DFT results

* orthorhombic ReSSe (Imm2, no. 44): PBE+D3(BJ) volumetric mass density 8.852 g/cm³, average distance from each atom to its closest neighbor 2.427 Å, unit cell dimension a 3.138 Å, b lattice parameter 24.41 Å, unit-cell edge length c 5.824 Å, average distance from the Re site to its 6 nearest neighbors 2.465 Å
* cubic NaS (sodium sulfide) (F-43m, no. 216): PBE volumetric mass density 1.435 g/cm³, average distance from each atom to its closest neighbor 2.745 Å, unit cell dimension a 6.340 Å, minimum distance from Na to any other atom 2.745 Å [expt.: NaS (α, Na2O2 type, P-62m): density 2.01 g/cm³]
* orthorhombic ordered Mg0.75Hg0.25S0.5Se0.5 (Pmm2, no. 25): PBE volumetric mass density 3.986 g/cm³, average distance from each atom to its closest neighbor 2.523 Å, unit cell dimension a 4.190 Å, b lattice parameter 8.367 Å, unit-cell edge length c 5.889 Å, average distance from the Mg site to its 4 nearest neighbors 2.532 Å
* HfZr2MoO8 (P-4m2): PBE volumetric mass density 7.338 g/cm³, average distance from each atom to its closest neighbor 2.094 Å, unit cell dimension a 3.585 Å, unit-cell edge length c 10.30 Å, average distance from the Mo site to its 4 nearest neighbors 2.086 Å
* BAl5N5As (P3m1): rVV10 volumetric mass density 3.347 g/cm³, average distance from each atom to its closest neighbor 1.882 Å, unit cell dimension a 3.014 Å, unit-cell edge length c 18.33 Å, average distance from the B site to its 3 nearest neighbors 1.809 Å
* defect chalcopyrite Ga2CdSe4 (I-4, no. 82): PBE volumetric mass density 4.988 g/cm³, average distance from each atom to its closest neighbor 2.488 Å, unit cell dimension a 5.867 Å, unit-cell edge length c 10.98 Å, average distance from the Se site to its 3 nearest neighbors 2.531 Å [expt.: density 5.32 g/cm³ (defect chalcopyrite), a = 5.743, c = 10.756 Å (structure refinement)]
* hexagonal ordered Al0.25In0.75N (P-6m2, no. 187): PBE+D3(BJ) volumetric mass density 4.794 g/cm³, average distance from each atom to its closest neighbor 2.013 Å, unit cell dimension a 3.484 Å, unit-cell edge length c 14.09 Å, average distance from the In site to its 3 nearest neighbors 2.014 Å
* P-AuBr: PBE+D3(BJ) volumetric mass density 8.419 g/cm³, average distance from each atom to its closest neighbor 2.485 Å, unit cell dimension a 4.205 Å, unit-cell edge length c 12.36 Å, average distance from the Br site to its 2 nearest neighbors 2.485 Å [expt.: a = 4.296, c = 12.146 Å (diffraction); AuBr (tetragonal): density 8.2 g/cm³ (298 K)]
* cubic perovskite VBaO3: PBE volumetric mass density 6.286 g/cm³, average distance from each atom to its closest neighbor 2.148 Å, unit cell dimension a 3.967 Å, average distance from the V site to its 6 nearest neighbors 1.983 Å [expt.: a = 3.943 Å (295 K, Rietveld analysis of diffraction data)]
* cubic TaK2PO6 (Fm-3m, no. 225): PBEsol volumetric mass density 6.109 g/cm³, average distance from each atom to its closest neighbor 1.950 Å, unit cell dimension a 7.488 Å, average distance from the P site to its 6 nearest neighbors 1.742 Å
* hexagonal InCo2Sb (indium cobalt antimonide) (P-6m2, no. 187): PBE volumetric mass density 8.396 g/cm³, average distance from each atom to its closest neighbor 2.523 Å, unit cell dimension a 4.045 Å, unit-cell edge length c 4.948 Å, average distance from the Co site to its 8 nearest neighbors 2.601 Å
* CoSi (Pmmn): r2SCAN volumetric mass density 6.598 g/cm³, average distance from each atom to its closest neighbor 2.332 Å, unit cell dimension a 2.756 Å, b lattice parameter 3.342 Å, unit-cell edge length c 4.756 Å, average distance from the Co site to its 6 nearest neighbors 2.347 Å [expt.: CoSi (FeSi type, P213): density 6.592 g/cm³ (X-ray)]
* Ga3Y2Sb5 (Imm2): PBEsol volumetric mass density 5.607 g/cm³, average distance from each atom to its closest neighbor 2.708 Å, unit cell dimension a 4.496 Å, b lattice parameter 20.26 Å, unit-cell edge length c 6.475 Å, average distance from the Y site to its 4 nearest neighbors 3.067 Å
* tetragonal Pb2BiNbO6 (lead bismuth niobium oxide) (P4/mmm, no. 123): PBE volumetric mass density 8.642 g/cm³, average distance from each atom to its closest neighbor 2.251 Å, unit cell dimension a 4.280 Å, unit-cell edge length c 8.520 Å, average distance from the Pb site to its 12 nearest neighbors 3.024 Å
* orthorhombic Ge2SnO4 (Pbam, no. 55): PBEsol volumetric mass density 5.386 g/cm³, average distance from each atom to its closest neighbor 1.995 Å, unit cell dimension a 7.213 Å, b lattice parameter 8.999 Å, unit-cell edge length c 3.115 Å, average distance from the Ge site to its 6 nearest neighbors 2.565 Å
* tetragonal YLaB8C4 (I4/mmm, no. 139): LDA volumetric mass density 4.793 g/cm³, average distance from each atom to its closest neighbor 1.742 Å, unit cell dimension a 5.853 Å, unit-cell edge length c 7.329 Å, average distance from the Y site to its 24 nearest neighbors 2.924 Å
* LaNi3B2 (P6/mmm): r2SCAN volumetric mass density 7.945 g/cm³, average distance from each atom to its closest neighbor 2.273 Å, unit cell dimension a 5.162 Å, unit-cell edge length c 3.049 Å, average distance from the Ni site to its 4 nearest neighbors 2.132 Å
* wurtzite GaN: PBEsol volumetric mass density 6.113 g/cm³, average distance from each atom to its closest neighbor 1.946 Å, unit cell dimension a 3.183 Å, unit-cell edge length c 5.185 Å, average distance from the N site to its 4 nearest neighbors 1.948 Å [expt.: density 6.1 g/cm³ (hexagonal, 293 K), a = 3.189, c = 5.186 Å (hexagonal)]
* orthorhombic ordered SnS0.8Se0.2 (Immm, no. 71): PBE volumetric mass density 5.207 g/cm³, average distance from each atom to its closest neighbor 2.922 Å, unit cell dimension a 4.162 Å, b lattice parameter 5.897 Å, unit-cell edge length c 20.81 Å, average distance from the Sn site to its 6 nearest neighbors 2.945 Å
* Ga3InN4 (Pm-3m): LDA volumetric mass density 7.806 g/cm³, average distance from each atom to its closest neighbor 2.162 Å, unit cell dimension a 4.324 Å, average distance from the Ga site to its 6 nearest neighbors 2.162 Å
* trigonal TaBiI (tantalum bismuth iodide) (P3m1, no. 156): PBE+D3(BJ) volumetric mass density 10.79 g/cm³, average distance from each atom to its closest neighbor 2.889 Å, unit cell dimension a 3.412 Å, unit-cell edge length c 7.891 Å, average distance from the Bi site to its 3 nearest neighbors 3.038 Å
* trigonal HfVC (hafnium vanadium carbide) (P3m1, no. 156): PBE volumetric mass density 9.799 g/cm³, average distance from each atom to its closest neighbor 2.132 Å, unit cell dimension a 3.101 Å, unit-cell edge length c 4.913 Å, average distance from the Hf site to its 3 nearest neighbors 2.264 Å
* tetragonal ordered Hf0.75Zr0.25O2 (P-42m, no. 111): PBEsol volumetric mass density 9.609 g/cm³, average distance from each atom to its closest neighbor 2.057 Å
* orthorhombic intermetallic PdRuOs4 (Cmme, no. 67): PBE volumetric mass density 18.03 g/cm³, average distance from each atom to its closest neighbor 2.664 Å, unit cell dimension a 2.744 Å, b lattice parameter 4.619 Å, unit-cell edge length c 28.15 Å, average distance from the Os site to its 14 nearest neighbors 2.868 Å
* trigonal SnSSe (P3m1, no. 156), ordered P3m1 structure with 40% unlike-atom pairs: PBE+D3(BJ) volumetric mass density 5.315 g/cm³, average distance from each atom to its closest neighbor 2.645 Å, unit cell dimension a 3.749 Å, unit-cell edge length c 29.48 Å
* hexagonal Ge3P4 (P63/m, no. 176): PBE volumetric mass density 3.359 g/cm³, average distance from each atom to its closest neighbor 2.364 Å, unit cell dimension a 10.04 Å, unit-cell edge length c 3.871 Å, average distance from the P site to its 3 nearest neighbors 2.379 Å
* Ga3P2Sb (P2/m): r2SCAN volumetric mass density 5.684 g/cm³, average distance from each atom to its closest neighbor 2.596 Å, unit cell dimension a 6.499 Å, b lattice parameter 3.742 Å, unit-cell edge length c 9.440 Å, lattice angle β of the conventional cell 90.01 degrees
* tetragonal Cs2SnCdCl6 (cesium tin cadmium chloride) (P4/mmm, no. 123): PBEsol volumetric mass density 3.808 g/cm³, average distance from each atom to its closest neighbor 2.846 Å, unit cell dimension a 5.394 Å, unit-cell edge length c 10.64 Å, average distance from the Cd site to its 6 nearest neighbors 2.643 Å
* FeIr6Au (P4/mmm): PBE volumetric mass density 19.98 g/cm³, average distance from each atom to its closest neighbor 2.692 Å, unit cell dimension a 3.878 Å, unit-cell edge length c 7.772 Å, average distance from the Au site to its 12 nearest neighbors 2.791 Å
* CsAlSiO4 (P63): PBE volumetric mass density 3.587 g/cm³, average distance from each atom to its closest neighbor 1.873 Å, unit cell dimension a 5.497 Å, unit-cell edge length c 8.916 Å, average distance from the Cs site to its 9 nearest neighbors 3.275 Å
* rhombohedral ordered AgTa0.5Nb0.5O3 (R-3, no. 148): PBE volumetric mass density 7.822 g/cm³, average distance from each atom to its closest neighbor 2.096 Å, unit cell dimension a 5.560 Å, unit-cell edge length c 13.93 Å, average distance from the Ag site to its 3 nearest neighbors 2.451 Å
* hexagonal Co3Mn3AsP2 (P-62m, no. 189): PBE volumetric mass density 7.437 g/cm³, average distance from each atom to its closest neighbor 2.305 Å, unit cell dimension a 5.911 Å, unit-cell edge length c 3.531 Å, average distance from the Co site to its 12 nearest neighbors 2.572 Å